Calculated properties

formula & symmetry & case & functional & remark & result & measured \\
\hline
KLaO$_6$Sn$_2$ & I$\bar{4}$2m & - & DFT (PBEsol) & - & CBM effective mass 0.32 m_e & - \\
Ba3Hf2SnO9 & P4/mmm & - & DFT (PBEsol) & - & CBM effective mass 0.44 m_e & - \\
Cd$_5$HgS$_6$ & Cm & under biaxial strain of +0.5% in the (001) plane & PET-OMat-S+D3(BJ) (machine-learned potential) & - & average volume per atom 25.5 Å^3/atom & - \\
BaMoO$_2$S & P4/mmm & same cell size and shape as SrMoO$_2$S & r2SCAN meta-GGA & - & mean density of states in a window of roughly ±0.2 eV centred on E$_F$ 0.458 states/eV per atom & - \\
rock-salt CeN & - & - & DFT (PBE) & - & mean Fermi velocity ⟨v$_F$⟩ 1.920 10⁵ m/s & - \\
NaCl-type CsH & - & - & rev-vdW-DF2 & - & incompressibility 10 GPa & bulk modulus = 7.6 GPa (X-ray diffraction) \\
MnB2 & P6/mmm & -2.4% biaxial strain in the (11-20) plane & AM05 & not the ground state & magnetic moment per atom 0.57 Bohr magnetons per atom & unstrained MnB2 (P6/mmm): saturation moment per atom = 0.19 μB (per Mn atom, corrected for Mn3B4 impurity) \\
AlAs$_3$BIn & Cm & - & PET-OMat-S (machine-learned potential) & - & lowest optical phonon frequency at Γ (imaginary shown as negative) 69.84 cm⁻¹ & - \\